Simulation summary

1. Ni₇SiAs₂ [I4/mmm, no. 139]: DFT (r2SCAN) electronic density of states near the Fermi level (within about 0.2 eV) 0.410 states/eV per atom
2. Sr2V2O5 [Pmmm]: optPBE-vdW (remark: doubtful: it includes the strain energy of another functional's geometry) formation energy -2.80 eV atom⁻¹
3. Y₃P₂ [R-3m, no. 166]: DFT (PBEsol) (remark: without LO-TO splitting) highest phonon wavenumber at q = 0 (without LO–TO splitting) 310 cm-1
4. AgBi2F8 [C2/m]: WC electronic density of states near the Fermi level (within about 0.4 eV) 0.450 states/eV per atom
5. ScAu₃O₆ [P-1, no. 2]: AM05 formation energy -0.89 eV atom⁻¹
6. Nb₇Ni [R-3m, no. 166]: DFT (PBEsol) electronic density of states near the Fermi level (within about 0.4 eV) 0.972 states/eV per atom
7. CrMnAs₂ [Pmn2₁, no. 31], +0.5% (100) biaxial strain: DFT (PBEsol) theoretical band gap 0.00 eV
8. Be₂BO₃H [R-3c, no. 167]: hybrid DFT (HSE06) theoretical lowest direct bandgap 7.759 eV, harmonic average of the effective mass of holes over crystal directions 1.435 m₀
9. Nb2Pt2Se5Te3 [P3m1]: hybrid DFT (HSE06) theoretical band gap 0.00 eV
10. F [Fmmm, no. 69], at 4 gigapascals: r²SCAN+D3(BJ) electron band mass 1.16 m₀
11. CoAg₅ [Cmmm, no. 65]: DFT (PBEsol) (remark: not the ground state) B_0 126 GPa
12. CaMgPH [P6₃mc, no. 186]: DFT (LDA) theoretical band gap 0.95 eV
13. Cs₄KCuO₂Se [P4/mmm, no. 123]: SevenNet-l3i5 (machine-learned potential) B_0 20 GPa
14. Zr4N2SbS [P-6m2]: vdW-DF cell volume per atom 17.0 Å^3/atom
15. Pt3TeS3Se2 [P3m1], -3% biaxial strain in the (0001) plane, other dimensions held: OFR2 electronic density of states near the Fermi level (within about 0.2 eV) 0.178 states/eV per atom
16. C₁₂H₁₀Cl₂ZnN₂O₄ [P-1, no. 2]: rVV10 lowest optical-branch frequency at the BZ center (negative for an imaginary mode) 27.32 cm-1
17. LuSc₂InN₄ [P2/m, no. 10]: DFT (r2SCAN) theoretical band gap 1.12 eV
18. Pt9AuSn2 [P4/mmm], +3% biaxial strain in the (001) plane: DFT (PBEsol) cell volume per atom 16.1 Å^3/atom
19. SrAuBi [P-6m2]: TM electronic density of states near the Fermi level (within about 0.2 eV) 0.306 states/eV per atom, Fermi velocity averaged over the Fermi surface 3.890 10⁵ m/s
20. α′-Ag3In [Pm-3m], +2.4% uniaxial strain along [110]: SevenNet-l3i5 (machine-learned potential) strain energy per atom 0.686 meV per atom, uniaxial stress (tension positive) 0.462 GPa
21. AgCuZnSnSe₄ [P1, no. 1]: hybrid DFT (HSE06) theoretical band gap 0.97 eV [experiment: AgCuZnSnSe4 (alloy, I-4): band gap 1.12 eV (film)]
22. HfZr₂Pt₄Ge₄ [Immm, no. 71], at the lattice parameters of HfZr₂Ni₄Ge₄: DFT (PBEsol) B_0 344 GPa
23. Sr2SiS4 [P21/m]: optB88-vdW cell volume per atom 24.6 Å^3/atom
24. TaZrSTe3 [P3m1]: rVV10 (remark: without LO-TO splitting) highest phonon wavenumber at q = 0 (without LO–TO splitting) 276 cm-1